Simulation summary

Li2NiO6I (R3), Cu substituting for Ni, 1 in 4 | r²SCAN+rVV10 (remark: doubtful: it includes the strain energy of another functional's geometry) | substitutional energy 0.47 eV
S5Se5Sn3Zr2 (Cm, no. 8) | r²SCAN+D3(BJ) | E_form -0.95 eV atom⁻¹
In3N8Sc4Y (C2/m, no. 12), neutral v_N (next to 2 In and 4 Sc), pure-element reservoirs, 32-atom supercell | LDA (remark: doubtful: it includes the strain energy of another functional's geometry) | formation energy E_f 2.91 eV
Ag2O3S (P2_1/c, no. 14), Ga_S, on 1 of 8 sublattice sites | WC | total spin magnetic moment of the cell 0.963 Bohr magnetons | largest local magnetic moment (spin contribution) 0.205 Bohr magnetons
HRbS(100) surface (Cmcm, no. 63), thickness t = 9.8 Å | PBEsol | γ_surf 0.18 J/m2
hematite (Fe2O3), (11-20) face, thickness t = 7.0 Å | r2SCAN | mean NN distance 1.878 Å | slab thickness between the outermost nuclei 7.108 Å | minimum nearest-neighbour distance 1.789 Å
HfNbS8Sn2 (Pm, no. 6), atomically thin sheet, 2 ML | LDA | density of states within about 0.2 eV of the Fermi energy 0.349 states/eV per atom
AuSbTl (Pna2_1, no. 33), neutral v_Au (site 2 of 2), pure-element reservoirs, 24-atom supercell | N12 (remark: doubtful: it includes the strain energy of another functional's geometry) | formation energy E_f 0.38 eV
Mg2Sc6O (Fm-3m), Li substituting for Mg, 1 in 8 | AM05+U | density of states within about 0.4 eV of the Fermi energy 1.205 states/eV per atom
Sc5Ir6Sn (C2/m), Ti substituting for Sc (site 2 of 3), 1 in 10 | BEEF-vdW | substitutional energy 0.53 eV
Al2CdS3Se (P1, no. 1), P_Se, on 1 of 5 sublattice sites | SOGGA11 | total spin magnetic moment of the cell 1 Bohr magnetons | largest local magnetic moment (spin contribution) 0.345 Bohr magnetons
NbSiV(001) surface (Pnma, no. 62), thickness t = 7.9 Å | N12 | work function 3.98 eV
S3TaTeW (Cm, no. 8), atomically thin sheet, 1L | rVV10 (remark: doubtful) | work function 5.71 eV
Ni3AuBi8 (R-3) | MACE-MPA-0 (machine-learned potential) | E_form -0.01 eV atom⁻¹
RuRh4 (C2/m) | SevenNet-0 (machine-learned potential) | second-order elastic constant C44 48.01 GPa | Hill-averaged Poisson ratio 0.395 | polycrystalline P-wave velocity 5.163 km/s | aggregate shear-wave velocity VS 2.153 km/s | Debye characteristic temperature from elastic data 299.1 K; vs experiment: Rh0.8Ru0.2 (alloy, Fm-3m): Debye temperature 454.7 K (calorimetric, adiabatic calorimetry at 1.4-4.2 K)
Pb6SSe2Te3 (P1, no. 1), As_Te (site 2 of 3), on 1 of 6 sublattice sites | HSE06 | calculated largest spacing between adjacent energy levels near the Fermi level 0.531 eV | calculated occupied-unoccupied gap 0.000 eV